Q: What does PBE+U give for Ca2CoVO6 in Cm?
A: The volume per atom is 12.2 Å^3/atom.

Q: What does DFT (PBE) give for CdMgTe2 in P3m1?
A: The volume per atom is 35.4 Å^3/atom.

Q: What does Stillinger-Weber (force field) give for CdZnSSe in P3m1 (-3.6% uniaxial strain along [0001])?
A: The volume per atom is 23.4 Å^3/atom.

Task: estimate the PET-OMat-S (machine-learned potential) result for LiScCoH5 in P4/nmm (-3% biaxial strain parallel to (001)).
Answer: volume per atom 7.9 Å^3/atom

Task: estimate the DFT (PBEsol) result for Ta2TiVC4 in C2/m (under uniaxial strain of -1% in the [010] direction).
Answer: volume per atom 10.1 Å^3/atom

Task: estimate the RPBE result for V2CN in R-3m.
Answer: volume per atom 9.1 Å^3/atom

Q: What does PET-MAD-S 1.6+D3(BJ) (machine-learned potential) give for CdCl2 in P-4m2?
A: The volume per atom is 27.8 Å^3/atom.
In the lab, CdCl2 (R-3m) shows a volume of 24.94 Å³/atom (diffraction).

Q: What does PBE+D3(BJ) give for InGaPSb in R3m?
A: The volume per atom is 27.5 Å^3/atom.

Q: What does CHGNet 0.3.0 (machine-learned potential) give for Ti6O in P-31m?
A: The volume per atom is 15.5 Å^3/atom.
In the lab, it shows a volume of 15.43 Å³/atom (diffraction).

Q: What does DFT (PBE) give for La2GaAlS6 in C2/m?
A: The volume per atom is 21.5 Å^3/atom.

Task: estimate the DFT (PBEsol) result for AgCrO2 in C2/m (-3% biaxial strain in the (100) plane).
Answer: volume per atom 11.2 Å^3/atom
As measured, unstrained AgCrO2 (R-3m) has a volume of 11.90 Å³/atom (diffraction).

Task: estimate the DFT (PBE) result for Ta3NbRu4 in I4/mmm (under uniaxial strain of +1.2% in the [001] direction).
Answer: volume per atom 16.1 Å^3/atom

Task: estimate the PBE+D3(BJ) result for ZrTiO4 in P-3m1.
Answer: volume per atom 12.9 Å^3/atom

Task: estimate the DFT (PBE) result for Ga4Sb3As in Cm (+1% biaxial strain parallel to (001)).
Answer: volume per atom 28.8 Å^3/atom

Task: estimate the DFT (PBEsol) result for SrZn2Sb2 in P-3m1 (external pressure of 4 GPa).
Answer: volume per atom 24.5 Å^3/atom
Experiment gives SrZn2Sb2 (P-3m1) at ambient pressure a volume of 27.06 Å³/atom (diffraction).

Q: What does PET-MAD-S 1.6 (machine-learned potential) give for TiCoSi in Pnma (under uniaxial strain of -3% in the [010] direction)?
A: The volume per atom is 12.7 Å^3/atom.

Q: What does PET-OMat-S (machine-learned potential) give for Fe2Co3Ni3 in Fmmm (under uniaxial strain of -3% in the [010] direction)?
A: The volume per atom is 10.9 Å^3/atom.

Task: estimate the DFT (PBEsol) result for PdNi6In5 in Imm2.
Answer: volume per atom 16.3 Å^3/atom

Task: estimate the DFT-LDA result for GeS in P63/mmc.
Answer: volume per atom 18.8 Å^3/atom
Measurements on GeS (Pnma) find a volume of 20.54 Å³/atom (diffraction).

Q: What does PBE+D3(BJ) give for Mo2S2SeTe in P3m1 (-2% uniaxial strain along [11-20])?
A: The volume per atom is 19.1 Å^3/atom.

Q: What does MACE-MPA-0 (machine-learned potential) give for Ag5CuSn2 in Pmm2?
A: The volume per atom is 18.6 Å^3/atom.

Task: estimate the DFT-LDA result for GaAlP2 in R3m.
Answer: volume per atom 19.9 Å^3/atom

Task: estimate the r2SCAN+D3(BJ) result for tetragonal GeS2 in I-42d.
Answer: volume per atom 23.3 Å^3/atom
Experimentally, it has a volume of 22.88 Å³/atom (diffraction).

Q: What does rev-vdW-DF2 give for zinc blende InP in F-43m (+2% biaxial strain parallel to (001))?
A: The volume per atom is 26.5 Å^3/atom.
As measured, unstrained InP (F-43m) has a volume of 25.03 Å³/atom (diffraction).

Q: What does DFT (PBEsol) give for ilmenite MgSnO3?
A: The volume per atom is 11.3 Å^3/atom.

Q: What does PET-OMat-S (machine-learned potential) give for Ta3WO8 in P2/m (remark: doubtful: it relaxed to a cell whose proportions differ from the given one's by over 8%)?
A: The volume per atom is 12.3 Å^3/atom.

Q: What does PET-OMat-S (machine-learned potential) give for MgCu2ZrO4 in P-6m2?
A: The volume per atom is 12.5 Å^3/atom.

Q: What does PET-MAD-S 1.6 (machine-learned potential) give for ScAl3O6 in P-3m1 (-3% biaxial strain parallel to (0001))?
A: The volume per atom is 9.3 Å^3/atom.

Task: estimate the PET-OMat-S (machine-learned potential) result for Si2CSn in Pmm2.
Answer: volume per atom 17.9 Å^3/atom

Task: estimate the DFT (PBEsol) result for SnHg3Se2Te2 in C2/m.
Answer: volume per atom 25.8 Å^3/atom

Task: estimate the rev-vdW-DF2 result for Sn4PtS10 in P-3m1.
Answer: volume per atom 22.0 Å^3/atom

Task: estimate the DFT (PBEsol) result for Mg3CdO4 in Pm-3m (-2% biaxial strain parallel to (001)).
Answer: volume per atom 10.4 Å^3/atom